* ZGP in P4̄m2, tetragonal: hybrid DFT (HSE06) calculated smallest direct gap 1.12 eV, bandgap calculated with spin–orbit coupling (SOC) 0.90 eV; vs measured: ZnGeP2 (I-42d): band gap 2.0 eV (single crystal, absorption edge and electroreflectance); ZnGeP2 (phase not stated): smallest direct gap 2.46 eV (120 K, thermoreflectance)
* Ca₇O₄₈Ta₁₆Te(101) surface in I4/mmm, tetragonal: DFT (r2SCAN) specific surface energy 1.5 J m⁻²
* MnPt₄(121) surface in I4/m, tetragonal: RPBE Ead of H using RPBE -0.40 eV
* BP in R3m: HSE06+D3 heat of formation -0.5 eV per atom; vs measured: BP (phase not stated): formation enthalpy -27.6 kcal/mol (298 K, crystalline, fluorine bomb calorimetry)
* Cu₅S₃Te in R3m, rhombohedral: DFT (r2SCAN) shear modulus G 25 GPa, Young's modulus 68 GPa
* AsNiSb in P2₁3, cubic: DFT (r2SCAN) ρλ product 35.5 10⁻¹⁶ Ω m², best-axis resistivity scaling figure of merit ρ0 × λ 35.5 10⁻¹⁶ Ω m², ρλ along the worst axis 35.5 10⁻¹⁶ Ω m², spin polarization P of the electric current (P < 0 for minority spin) 0.00 %
* MoTe(134̄0) surface in P6₃/m, hexagonal: DFT (r2SCAN) valence band maximum below the vacuum level 5.2 eV
* BiP₇ in P2₁3, cubic: DFT (r2SCAN) magnetic moment per atom 0.0 Bohr magnetons per atom
* copper(I) perrhenate in P2₁/c, monoclinic: r2SCAN+U+rVV10 magnetic moment per atom 0.0 Bohr magnetons per atom
* Os₃SiTi₂ in I4/mmm, tetragonal: DFT (r2SCAN) magnetic moment per atom 0.0 Bohr magnetons per atom
* inverse spinel magnesium indium oxide in P4₁22, tetragonal: hybrid DFT (HSE06) calculated smallest direct gap 3.07 eV, bandgap calculated with spin–orbit coupling (SOC) 3.05 eV
* CoNiSi in Pnma, orthorhombic, neutral Co monovacancy: DFT (r2SCAN) vacancy-induced change in total magnetic moment -1.01 Bohr magnetons
* Ba₆Cu₆La₃O₂₅Ta₃ in Pmm2, orthorhombic: DFT (r2SCAN) bulk modulus B0 135 GPa
* CsGaS₂-mC16: QSGW lowest direct quasiparticle bandgap at the QSGW level 5.92 eV
* CsCuTe in P4/nmm, tetragonal: HSE06+D3 calculated smallest direct gap 1.21 eV, bandgap calculated with spin–orbit coupling (SOC) 0.88 eV, calculated density 6.17 g cm⁻³, decomposition energy (negative if stable) 55 meV atom⁻¹
* NOs₂Y₄ in Fd3̄m, cubic: DFT (r2SCAN) cell volume per atom 20 A^3/atom